DFT results

formula  symmetry  case  theory  volume [Å3/atom]  lab value
rhombohedral CaPdZnGe  R3m  -  rVV10  21.2  -
cubic Pt7Pd  Fm-3m  -  HSE06  15.1  -
trigonal TiNbNi2Zn2  P-3m1  -  r2SCAN+rVV10  13.2  -
rhombohedral Pb3Sn2S3Se2  R3m  -  r2SCAN  26.9  -
monoclinic CsKScBiTe4  P2/m  -  AM05  36.1  -
hexagonal Mg3In  P63/mmc  -  r2SCAN-L  21.9  -
hcp Cd  P63/mmc  -  r2SCAN  22.0  volume = 21.59 Å³/atom (diffraction)
rhombohedral Nb2W2C3  R3m  -  r2SCAN  11.8  -
wurtzite CdSe  P63mc  under uniaxial strain of -2.25% in the [11-20] direction  bond-order (force field)  27.4  unstrained CdSe (P63mc): volume = 28.05 Å³/atom (diffraction)
orthorhombic TiGaSi  Cmcm  +1.2% (001) biaxial strain  r2SCAN+SOC  15.2  -
hexagonal LaCu2Ga3  P6/mmm  -  HSEsol  17.0  -
orthorhombic Hf2Sn  Cmmm  -  r2SCAN  21.5  -
tetragonal Ti2HfRh3  P4/mmm  -  PBEsol  15.2  -
trigonal Ti3Sn2S5Se5  P3m1  -  HSE06+D3(BJ)  20.8  -
orthorhombic Ba2Ca2ZnCdS6  Amm2  -  PBEsol  24.3  -
triclinic BaHfSe3  P-1  -  HSE06  29.3  -